Calculated properties

FeCo3Ge [Cmcm, #63] by r²SCAN -> net spin moment 1.51 μB per atom
Mn5Co3 [Cmmm, #65] by r2SCAN+DMFT at 600 K with a fixed double counting -> T_vis of a 10 nm metal film from DMFT 18 %, energy gap of the paramagnetic phase in the DMFT optical-response calculation 0.0 eV, DMFT optical spectral weight below 0.5 eV relative to band theory 46 %, α(5000 nm) from DMFT 30.9 per μm, reflectivity at 5000 nm (DMFT) 85 %, α_sol (flat surface, DMFT) 31.4 %
Y5AgTe4 [I4/m], temperature: 300 by r2SCAN+rVV10 (remark: without scattering by electrons; metallic, and in good metals electrons carry most of the heat; the lattice part leaves out scattering by electrons, so may be too high) -> lattice thermal conductivity along the most conductive direction at 300 K (BTE, r2SCAN) 17.52 W/m·K, r2SCAN-BTE orientationally averaged lattice thermal conductivity at 300 K in the isotopically pure limit 14.73 W/m·K, κL along a at 300 K (BTE, r2SCAN) 12.96 W/m·K, b-axis lattice thermal conductivity at 300 K from the Boltzmann transport equation with r2SCAN 12.96 W/m·K, c-axis lattice thermal conductivity at 300 K from the Boltzmann transport equation with r2SCAN 17.52 W/m·K
Y5Si3 [P6_3/mcm, #193] by isotropic Eliashberg theory in r2SCAN -> Tc (iso. Eliashberg, r2SCAN, incl. any SOC correction) 0.0 K
Cu2SiSe3 [Cc, #9] by r²SCAN -> formation energy -0.36 eV per atom
SrSn2P2 [R-3m, #166] by Boltzmann equation in r2SCAN -> fraction of the phonon thermal conductivity carried by interband tunneling at 300 K (r2SCAN BTE) 1.83 %, average frequency-normalised phonon broadening at 300 K from r2SCAN including dispersion interactions 1.0 %
Sc2GeTe4 [C2/m, #12] by HSE06 -> calculated Eg 1.46 eV
Ca4Ge4O11 [P1] by r2SCAN+rVV10 -> formation energy -2.44 eV per atom
MnPd4Au3(110) surface [I4/mmm, #139] by r²SCAN -> surface energy 1.44 J m⁻²
Mg2HgZn2Se5 [I-4m2, #119] by r2SCAN+rVV10 -> κL along a at 300 K (BTE, r2SCAN) 3.14 W/m·K, b-axis lattice thermal conductivity at 300 K from the Boltzmann transport equation with r2SCAN 3.14 W/m·K, c-axis lattice thermal conductivity at 300 K from the Boltzmann transport equation with r2SCAN 0.99 W/m·K, phonon MFP at 50% of cumulative κL at 300 K from the Boltzmann transport equation with r2SCAN 13.9 nm, r2SCAN-BTE orientationally averaged lattice thermal conductivity at 300 K in the isotopically pure limit 2.52 W/m·K, four-phonon (4ph) share of scattering among the phonons responsible for heat transport at 300 K from the Peierls–Boltzmann equation in r2SCAN 24.0 %
Rb2Sn2O3 [I2_13, #199] by strained cells' stresses (r2SCAN+rVV10) -> P-wave modulus (AMSET input) 51 GPa
Zn4O3S [I-42m, #121] by r²SCAN -> crystal density 5.27 g/cc, signed distance to the hull of all other phases (positive above) 67 meV/atom, atomisation energy per atom 3.55 eV per atom
ZnIn2GeN4 [Pmn2_1, #31], temperature: 900, bands: hse06, carriers: electrons, doping: 19 by r2SCAN's bands fitted to HSE06's (with spin-orbit coupling) -> SOC-included HSE06 gap of the input bands 1.71 eV
Sc3Rh4Al [R-3m, #166] by r²SCAN -> shear modulus G 74 GPa, E-modulus 193 GPa
AgMg2GaS4 [Pmn21], temperature: 300 by r2SCAN+rVV10 -> lattice thermal conductivity along the most conductive direction at 300 K (BTE, r2SCAN) 2.73 W/m·K, r2SCAN-BTE orientationally averaged lattice thermal conductivity at 300 K in the isotopically pure limit 2.71 W/m·K, four-phonon (4ph) share of scattering among the phonons responsible for heat transport at 300 K from the Peierls–Boltzmann equation in r2SCAN 18.4 %, phonon MFP at 50% of cumulative κL at 300 K from the Boltzmann transport equation with r2SCAN 70.6 nm, κL along a at 300 K (BTE, r2SCAN) 2.68 W/m·K, b-axis lattice thermal conductivity at 300 K from the Boltzmann transport equation with r2SCAN 2.64 W/m·K
stannite Cu2CdSiTe4 [I-42m] by r2SCAN with spin-orbit coupling -> spin-orbit split-off energy ΔSO (r2SCAN) 0.482 eV, valence-band-edge spin splitting calculated with r²SCAN 0.000 meV, VBM k-linear spin-splitting strength (r2SCAN+SOC) 0.11 eV Å, Rashba contribution to the spin texture at the valence band edge (r2SCAN) 0.00 %, r2SCAN spin splitting at the conduction band minimum 0.000 meV
CsLiZnS2 [I-4m2, #119] by HSE06 -> formation energy -1.27 eV per atom
AgPtO2 [P2/m] by HSE06 -> formation energy -0.36 eV per atom
ZnInAlSe4 [I-4, #82] by r2SCAN, for one domain at 0 K -> absolute value of the piezoelectric charge constant d33 along the c axis 0.0 pC/N
ScTiNi2Sn2 [R3m] by r2SCAN+rVV10 -> ratio of the second-largest to the largest principal plasma energy 1, flat-surface solar absorptance 53 %, luminous transmittance in daylight (10 nm film) 22 %, plasmonic quality factor −ε1/ε2 at 633 nm 0.00, reflectance at 633 nm 51 %, absolute reflectance anisotropy between polarizations at 633 nm 2 points
MgCdSn2As4 [I-4, #82] by r²SCAN -> formation energy -0.31 eV per atom
Zn2InPN4 [Pmn2_1, #31] by r²SCAN -> lattice thermal conductivity along the most conductive direction at 300 K (BTE, r2SCAN) 31.44 W/m·K
SrAu2SiSe4 [C2221] by r2SCAN+rVV10 -> formation energy -0.79 eV per atom
AuAsO4 [C2/c, #15] by r2SCAN+rVV10 -> crystal density 6.40 g/cc, signed distance to the hull of all other phases (positive above) -17 meV/atom, atomisation energy per atom 3.83 eV per atom
SmPtGe [Pnma, #62] by linear response in PBEsol -> EPC constant λ 0.559
Dy2CO(10-14) surface [R-3m, #166] by r²SCAN -> surface energy 1.09 J m⁻²
Bi2ZnB2O7 [Pba2, #32] by r²SCAN -> mean atomic volume 12.2 Å3/atom; vs measured: volume 12.13 Å³/atom (293 K, diffraction)
GdTeCl [Pmmn] by r²SCAN -> formation energy -2.05 eV per atom
Hf2ZrN4 [Cmcm, #63] by HSE06 -> calculated Eg (direct) 1.00 eV
Ga3Te4 [P-43m, #215] by r2SCAN+rVV10 -> bulk elastic modulus 29 GPa
LiLaSe2 [R-3m, #166] by HSE06 (remark: without LO-TO splitting) -> highest-frequency Γ mode without LO–TO splitting 240 cm^-1
InGa2Sb3 [Cc, #9] by r²SCAN -> calculated Eg (direct) 0.22 eV